Crystal, Space group, System, Theory, Remark, Result, expt.
ZnGeN2, C222, -, DFT-r2SCAN, -, "least direct gap in r2SCAN, from whose bands the model starts 1.90 eV", "ZnGeN2 (Pna21): band gap = 3.2 eV (powder, diffuse reflectance at room temperature)"
Rb2PdC2, Pnnm, -, r2SCAN+rVV10, -, density 3.86 g/cm³; energy above competing phases 12 meV/atom; cohesive energy 4.32 eV/atom, -
BiTaSe2, P-6m2, -, r2SCAN+rVV10, -, density 9.51 g/cm³; energy above competing phases 34 meV/atom; cohesive energy 4.74 eV/atom; states at Fermi level 0.28 per eV per atom, -
NaAgNb2O6, R3, -, DFT-r2SCAN, -, largest longitudinal piezoelectric stress coefficient 6.32 C/m²; largest longitudinal piezoelectric strain coefficient 121.0 pC/N; largest longitudinal piezoelectric voltage coefficient 96.6 mV m/N; largest piezoelectric shear coefficient 242.0 pC/N; hydrostatic piezoelectric coefficient 15.2 pC/N; largest coupling of a longitudinal thickness vibration 38.0 %, -
ZrCl4, Cmmm, -, "r2SCAN+D4, harmonic", -, "lowest optical phonon at Γ (negative if imaginary) by r2SCAN 19 cm⁻¹; highest phonon at Γ without the LO shift by r2SCAN 374 cm⁻¹; lowest phonon among the waves that double the cell (negative if imaginary) by r2SCAN -24 cm⁻¹; most imaginary phonon (negative, or 0 if there is none) by r2SCAN -24 cm⁻¹; top of the phonon spectrum by r2SCAN 432 cm⁻¹", -
Li3ClF6, Cm, -, DFT-HSE06, -, net moment 0.0 μB/atom, -
ScIrSn, P-62m, -, DFT-r2SCAN, -, width of the clear window above the lowest plasmon 0.00 eV; width of the hyperbolic range of photon energy 0.23 eV; chroma C* 1; lightness L* 74; redness a* -1; yellowness b* -1, -
Ca2WO5, C2/c, -, DFT-r2SCAN, -, volume 12 Å³/atom, -
YGeI, P-3m1, -, r2SCAN+rVV10, -, density 5.43 g/cm³; cohesive energy 4.41 eV/atom; states at Fermi level 0.328 per eV per atom, -
enargite-type Cu3PS4, -, -, DFT-r2SCAN, -, energy of formation -0.4 eV/atom, -
TlCdBrF2, P4mm, -, rev-vdW-DF2, -, volume 24 Å³/atom, -
KPt2, Fd-3m, -, DFT-r2SCAN, -, volume 19 Å³/atom, -
Pb2SnCl6, P-62m, -, vdW-DF-cx, -, density 5.65 g/cm³; energy above competing phases 19 meV/atom, -
SnAsTe, P-3m1, -, r2SCAN with spin-orbit coupling, -, band gap by r2SCAN with spin-orbit coupling 0.00 eV; topological band gap by r2SCAN 0.00 eV, -
Ir2BeB2, I4/mmm, -, r2SCAN+rVV10, -, energy of formation -0.5 eV/atom, -
AlOBr, P21/c, -, r2SCAN+rVV10, -, calculated band gap 4.1 eV, -
La3B2N3, P2/m, -, DFT-PBEsol, -, volume 16 Å³/atom, -
1T-TaS2, P-3m1, -, r2SCAN+rVV10, -, density 6.98 g/cm³; energy above competing phases 24 meV/atom; cohesive energy 5.97 eV/atom; states at Fermi level 0.50 per eV per atom, "density = 7.16 g/cm³ (1s, x-ray); TaS2 (phase not stated): cohesive energy = 5.87 eV per atom"
HfWTc2, Fm-3m, -, DFT-r2SCAN, -, calculated band gap 0.0 eV, -
Nb2C, P-3m1, -, "PBEsol, at 300 K with vibrations", -, volume at 300 K with vibrations by PBEsol 13.90 Å³ per atom, -
Al3BS6, P1, -, DFT (LDA), -, depth of absorption at 30.4 nm by TDDFT 285.6 nm; depth of absorption at 58.4 nm by TDDFT 19.9 nm; reflectance at 30.4 nm by TDDFT 0.26 %; reflectance at 58.4 nm by TDDFT 10.3 %; depth of absorption at 30.4 nm over that at 58.4 nm 14.4, -
CsAu3Zn4, P4/mmm, -, DFT-r2SCAN, -, net moment 0.0 μB/atom, -
NdScNiAs2, P63mc, -, DFT-r2SCAN, -, volume 20 Å³/atom, -
ZnBN, R-3m, -, r2SCAN+rVV10, -, least plasma energy over polarisations 0.03 eV; share of sunlight that a flat surface absorbs 41 %; plasmonic quality −ε1/ε2 at 633 nm 0.49; reflectance at 633 nm 55 %, -
NaPdH, P4/mmm, -, DFT-r2SCAN, -, energy of formation -0.2 eV/atom, -
Ti4NbTc, C2/m, -, DFT-r2SCAN, the magnetic order is undecided, largest atomic moment 0.20 μB; magnetisation 0.09 T; size of the spin polarisation at Fermi level 2 %; lead of parallel spins over the best other order 0.7 meV per magnetic atom, -
RbAgNb2O6, R3m, -, DFT-r2SCAN, -, calculated least direct gap 2.84 eV, -
Cs3PtAu2, P63/mmc, -, r2SCAN+rVV10, -, least plasma energy over polarisations 1.02 eV; share of sunlight that a flat surface absorbs 66 %; plasmonic quality −ε1/ε2 at 1064 nm 0.91; reflectance at 1064 nm 40 %; transmittance of daylight through a film 10 nm thick 72 %; contrast of the reflectance between polarisations at 1064 nm 71 points, -
K3BaMgSn, P4/nmm, -, DFT-r2SCAN, -, density 2.03 g/cm³; cohesive energy 1.91 eV/atom, -
TaNbSn, Cmcm, -, "PBEsol, quasi-harmonic to first order", -, mean linear thermal expansion at 300 K by PBEsol 7.1 10⁻⁶/K; mean linear thermal expansion from 300 to 1000 K by PBEsol 7.4 10⁻⁶/K; mean Grüneisen parameter at 300 K by PBEsol 1.69; thermal pressure coefficient at 300 K by PBEsol 3.62 MPa/K, -
CsTl7(TeO3)4, P1, -, r2SCAN+rVV10, -, change of the mean refractive index with pressure 68.89 10⁻³ per GPa; largest acousto-optic figure of merit for longitudinal sound 233.7 10⁻¹⁵ s³/kg; largest Brillouin figure n⁷p²/ρv 1097.2 10⁻⁹ m² s/kg, -
SrScO(BO3), Pnma, temperature: 300, DFT-r2SCAN, -, lattice thermal conductivity in its best direction at 300 K by the Boltzmann equation in r2SCAN 7.97 W/(m K); mean lattice thermal conductivity with one isotope of each element at 300 K by the Boltzmann equation in r2SCAN 5.37 W/(m K); share of the heat-carrying phonons' scattering that is by four-phonon collisions at 300 K by the Boltzmann equation in r2SCAN 8 %; free path beyond which half of the heat is carried at 300 K by the Boltzmann equation in r2SCAN 20.3 nm, -